Simulation summary

With r2SCAN, we obtain for triclinic K4 O4 Sn1 (space group P$\bar{1}$, #2) a ρ of 3.13 g cm⁻³, a decomposition energy ΔE$_d$ (compound minus competing phases) of -99 meV atom⁻¹ and a cohesive energy per atom of 3.68 eV per atom. In the lab, K4 O4 Sn1 (P-1) shows a density of 3.12 g/cm³.
Calculations on the Si supercell with 1 Si removed and 2 Al and 1 As inserted (q = +2, structure 171426) with PBEsol yield an energy relative to the initial configuration of -1.68 eV.
With r2SCAN+rVV10, we obtain for cubic Na1 Pb3 (space group Pm$\bar{3}$m, #221) a formation energy from the elements of -0.15 eV per atom.
Calculations on trigonal Ga2 N3 Ti2 V2 (space group P$\bar{3}$m1, #164) with a learned potential, which relaxed it where DFT didn't yield a V (MLIP-relaxed) of 11.29 A^3/atom, a MLFF formation energy at the MLFF-optimized geometry of -1.144 eV per atom and a ML-predicted energy above hull at the ML-relaxed geometry of 29 meV atom⁻¹.
Calculations on TlZrTe2 (space group P3m1) with r2SCAN+rVV10 yield a formation energy from the elements of -0.73 eV per atom.
Calculations on orthorhombic Cu4 Ir1 La1 (space group Cmmm, #65) with r2SCAN yield a computed energy gap of 0.00 eV.
With r2SCAN, we obtain for GaN doped to 10^19 cm⁻³ with magnesium, grown at 1250 °C in 10^−2 bar of hydrogen with the anion chemical potential a fraction 0.9 of the way from the anion-poor to the anion-rich limit, and subsequently annealed at 800 °C (remark: hydrogen from H2 or its compound with the anion, whichever gives it the lower chemical potential) an E$_F$ (T = 300 K) of 0.124 eV and an E$_A$ − E$_V$ of 0.218 eV.
With r2SCAN, we obtain for hexagonal Au3 O6 Sr2 Ta1 (space group P6$_3$22, #182) a computed energy gap of 2.35 eV.
Calculations on monoclinic K1 Li1 O5 Si2 (space group P2$_1$, #4) with r2SCAN yield an atomic volume of 13.1 A^3/atom. As measured, it has a volume of 12.99 Å³/atom (150 K, diffraction).
With r2SCAN+rVV10, we obtain for RbGeBr3 (space group P21/m) a ρ of 3.91 g cm⁻³, a decomposition energy ΔE$_d$ (compound minus competing phases) of -5 meV atom⁻¹ and a cohesive energy per atom of 3.05 eV per atom.
With r2SCAN, we obtain for tetragonal H1 Te4 Ti4 V1 (space group I4/m, #87) an atomic volume of 19.6 A^3/atom.
With r2SCAN, we obtain for orthorhombic Ce1 Ru1 Sn1 (space group Pnma, #62) (remark: the magnetic order is undecided) a net magnetization of 0.00 μB/atom. In experiments on Ce1 Ru1 Sn1 (monoclinic CeCoAl-type 3c superstructure, C2/m), the saturation moment per atom is 0.2367 μB (single crystal, along c, 1.8 K, vibrating sample magnetometry).
Calculations on monoclinic C2 Li1 Na3 O6 (space group C2/m, #12) with r2SCAN yield a clamped-ion dielectric permittivity ε(∞) of 2.35, a lowest zone-centre optical mode frequency of 72 1/cm and a highest Γ-point phonon frequency including LO–TO splitting of 1577 1/cm.
Calculations on orthorhombic Ba1 Cs1 I3 (space group Cmcm, #63) with r2SCAN+rVV10 yield a formation energy from the elements of -1.94 eV per atom.
Calculations on trigonal Ba1 O6 Sb2 (space group P$\bar{3}$1m, #162) with r2SCAN yield a formation energy from the elements of -2.08 eV per atom.
With HSE06 with charge correction, band edges from PBE+U corrected to HSE06, we obtain for Hg in 1000 nm of Ga16In20N36, doped to 1e18 cm⁻³ a trap energy E$_T$ − E$_V$ of 0.7062 eV.